Computed values

## dicobalt boride (I4/mcm, tetragonal)
BEEF-vdW results
volume: 8.8 Å³/atom
measured: volume 8.85 Å³/atom (diffraction)

## C12A7 (I-4, tetragonal)
revTPSS results
volume: 14.7 Å³/atom

## L21 Pd2ZrIn
PBE+D3 results
volume: 17.5 Å³/atom

## γ-tungsten trioxide
rev-vdW-DF2 results
volume: 13.2 Å³/atom
measured: volume 13.22 Å³/atom (diffraction)